Compound; Symmetry; System; Theory; Remark; Atomic volume [Å^3/atom]; experimental value
N-niobium pentoxide; -; biaxially strained by -2.4% in the (001) plane; DFT-r2SCAN; doubtful: the cell isn't fully relaxed; 13.6; unstrained Nb2O5 (C2/c): volume = 11.91 Å³/atom (diffraction)
Ca2CdPBi; No. 36; -; DFT-HSE06; -; 27.2; -
CoNi4; No. 166; +1.2% strain applied along the [0001] axis; SevenNet-l3i5 (machine-learned potential); -; 10.8; -
CdZn5Se4Te2; No. 157; biaxially strained by -1.6% in the (0001) plane; PET-MAD-S 1.6+D3(BJ) (machine-learned potential); -; 24.6; -
Ca2Ti2As2OCl2; No. 139; biaxially strained by -0.75% in the (001) plane; DFT-PBEsol; -; 18.4; -
BaLuCr2O6; No. 1; -; PBE+U; -; 11.9; -
TaRu8; No. 139; +1% strain applied along the [001] axis; GFN1-xTB (tight binding); -; 14.1; -
CrIr2; No. 12; -; DFT (LDA); -; 12.9; -
Sc2InGa2N5; No. 160; external pressure of 1.5 GPa; MACE-MPA-0 (machine-learned potential); -; 11.0; -
8H-zinc sulfide; -; biaxially strained by -1.2% in the (11-20) plane; DFT-HSE06; -; 19.7; unstrained ZnS (8-layer polytype, P63mc): volume = 19.71 Å³/atom (diffraction)
Ta3B4; No. 71; -0.75% strain applied along the [001] axis; DFT-PBEsol; -; 10.2; unstrained Ta3B4 (Immm): volume = 10.30 Å³/atom (diffraction)
Cu2SO3; No. 14; biaxially strained by -1.6% in the (010) plane; DFT-PBEsol; -; 11.0; -
Hf4MgN2S; No. 187; -; DFT-r2SCAN; -; 15.7; -
In3Ag2Co2Sb3; No. 156; -2.4% strain applied along the [1-100] axis; PET-OMat-S (machine-learned potential); -; 21.9; -
NbWMoSe6; No. 8; external pressure of 1 GPa; HSE06+D3(BJ); -; 18.8; -
Pd5AuBi4; No. 71; external pressure of 4 GPa; DFT-r2SCAN; -; 20.6; -
ZrNb5C4; No. 156; -; DFT-PBEsol; -; 13.4; -
Sr3MoS6; C2/m; -; PET-MAD-S 1.6 (machine-learned potential); -; 25.6; -
Cd7Se5Te2; No. 160; -; Stillinger-Weber (force field); -; 29.4; -
In2Ga2P3As; Pm; +0.75% biaxial strain in the (001) plane; SevenNet-l3i5 (machine-learned potential); -; 24.6; -
MgHg7S4Se4; No. 156; -; N12; -; 27.2; -
C7H7BrN2S; P-1; at 3 GPa; rVV10; -; 10.1; C7H7BrN2S (P-1) at ambient pressure: volume = 11.90 Å³/atom (100 K, diffraction)
Mg5Co6Al; Immm; -; DFT-PBEsol; -; 13.2; -
NiAg4Cu3; No. 12; -; DFT-PBEsol; -; 14.0; -